Computed values

At the MACE-MPA-0 (machine-learned potential) level, SnSiGe₂ (Pmm2) shows a volume of 25 Å3/atom.

At the CHGNet 0.3.0 (machine-learned potential) level, NbW₂Mo₄ (C2/m) (P = 16 GPa) shows a volume of 15 Å3/atom.

In the lab, ZrSi (Pnma) shows a volume of 17.41 Å³/atom (diffraction). According to MACE-MPA-0 (machine-learned potential), α-ZrSi (Pnma) has a volume of 18 Å3/atom.

According to PBEsol, YGa₄ (P2₁/m) has a volume of 19 Å3/atom.

At the rSCAN level, InAl₃P₃Sb (Pmm2) (uniaxial strain ε = +2% along [001]) shows a volume of 24 Å3/atom.

In the lab, unstrained TaO2 (I41/a) shows a volume of 11.31 Å³/atom (diffraction). According to PBEsol, rutile TaO₂ (P4₂/mnm) (uniaxial strain ε = +1.5% along [100]) has a volume of 12 Å3/atom.

At the PBEsol level, CuGaTi₂Se₆ (R3) shows a volume of 20 Å3/atom.

According to WC, SnWS₄ (Pmma) (remark: doubtful: the cells may differ in a second way, such as a distortion that only some of them made, so their differences needn't come from the stated change) has a volume of 20 Å3/atom.